Simulation summary

wurtzite gallium arsenide (P63mc, #186), In_Ga center, 1 in 18 by TASK => calculated width of the largest electronic gap close to EF 1.426 eV, calculated energy of the lowest unoccupied state relative to the highest occupied state 1.426 eV [measured: undoped GaAs (phase not stated): band gap = 1.4 eV (n+ layer, rounded value)]
SrPSe3 (P21/c, #14), S_Se center (site 2 of 3), 1 in 24 by RS-DDH => calculated width of the largest electronic gap close to EF 3.582 eV, calculated energy of the lowest unoccupied state relative to the highest occupied state 3.582 eV
GaSe (P-6m2), Cd substituting for Se (site 2 of 2), 1 in 16 by HSE06+D3(BJ) => calculated width of the largest electronic gap close to EF 0.365 eV, calculated energy of the lowest unoccupied state relative to the highest occupied state 0.000 eV [measured: undoped GaSe (P-6m2): band gap = 1.99 eV (micro-photoluminescence peak at room temperature)]
TiSn3S7Se (R3m), neutral Sn vacancy, 24-atom cell by r²SCAN => calculated width of the largest electronic gap close to EF 1.087 eV, calculated energy of the lowest unoccupied state relative to the highest occupied state 1.087 eV